ZrO2 (space group Pca21), at 7.5 GPa by DFT (PBEsol) (remark: without LO-TO splitting) => top optical phonon 737 cm-1; vs lab value: ZrO2 (monoclinic, P21/c) at ambient pressure: highest zone-centre phonon = 757 cm⁻¹ (highest Raman-active mode, Raman spectroscopy)
Ni3Cu3Sn2 (space group Pm), at 5 GPa by DFT (PBEsol) => density of states within about 0.2 eV of the Fermi level 0.464 states/eV per atom
Ti$_{2}$Ag (space group I4/mmm), +3% [110] uniaxial strain by EAM (force field) => volume 18.0 Å³/atom
PdNiSi (space group P$\bar{6}$2m), uniaxially strained by +4.5% along [0001], zero transverse strain by DFT (PBEsol) => mean distance to the nearest neighbour 2.367 Å, shortest distance from Pd to its first shell of neighbours 2.448 Å, longest distance from Pd to its first shell of neighbours 2.798 Å
MnCoPt6 (space group P4/mmm) by DFT-LDA => net moment 0.91 μB/atom
NbTi$_{3}$O$_{8}$ (space group P2/m) by SevenNet-l3i5 (machine-learned potential) => energy of formation -2.87 eV/atom
beta-quartz GeO$_{2}$ by PET-OMAD-S+D3(BJ) (machine-learned potential) => volume 16.2 Å³/atom; vs lab value: GeO2 (P42/mnm): volume = 9.26 Å³/atom (diffraction)
Cs2AgTaS4 (space group Fddd) by DFT (PBE) (remark: doubtful) => mean electron mass 2.44 m_e
cubic CaZrO$_{3}$ by RPBE => volume 14.5 Å³/atom; vs lab value: volume = 12.99 Å³/atom (diffraction)
Al$_{4}$Se$_{3}$S (space group P3m1) by PBE+D3(BJ) => mean electron mass 0.53 m_e
Ti$_{2}$Mn$_{3}$O$_{8}$ (space group Cmce) by PBE+U => lattice constant a 6.327 Å, lattice constant b 11.78 Å, lattice constant c 8.391 Å
Te$_{3}$O$_{4}$ (space group Pmmm), under 4 GPa by PBE+D3 => volume 20.9 Å³/atom
AgCl (space group P6$_{3}$mc) by GFN1-xTB (tight binding) => volume 27.7 Å³/atom; vs lab value: AgCl (Fm-3m): volume = 21.33 Å³/atom (diffraction)
WMoO6 (space group Pmm2), +0.75% uniaxial strain along [001] by DFT-LDA => volume 13.6 Å³/atom
TiTaCo$_{6}$ (space group P4/mmm), +4.5% biaxial strain parallel to (100) by WC => net moment 0.55 μB/atom
GeNi$_{2}$O$_{4}$ (space group I$\bar{4}$2m) by DFT (PBEsol) => theoretical band gap 0.00 eV
Na$_{2}$CdSn (space group P6$_{3}$/mmc) by DFT (PBE) => energy of formation -0.22 eV/atom
FeCo$_{4}$Ni (space group P3m1), +0.5% biaxial strain parallel to (0001) by optB88-vdW => net moment 1.57 μB/atom
fcc Ni, relaxed from Fmmm by MACE-MPA-0 (machine-learned potential) => bulk modulus 216 GPa; vs lab value: bulk modulus = 187.6 GPa (0 K)
Co3SeSn2Te (space group R3m), -1.5% biaxial strain in the (10-10) plane by DFT (PBEsol) => net moment 0.09 μB/atom
PbSiGe$_{2}$ (space group P1), ordered P1 structure with 58% unlike-atom pairs by DFT (PBEsol) (remark: doubtful: it includes the strain energy of another functional's geometry) => energy of formation 0.23 eV/atom
distorted 1T-NbTe$_{2}$, -0.8% biaxial strain parallel to (001) by r2SCAN+D3(BJ) => longest distance from Te to its first shell of neighbours 2.913 Å, strain normal to the (001) plane 0.333 %
TiZr2O6 (space group Immm), at 2.5 GPa by DFT-LDA => volume 10.0 Å³/atom
SrZrO$_{3}$ (space group Cmcm) by r2SCAN meta-GGA (remark: doubtful: it includes the strain energy of another functional's geometry) => energy relative to the Pm-3m structure -43.01 meV/atom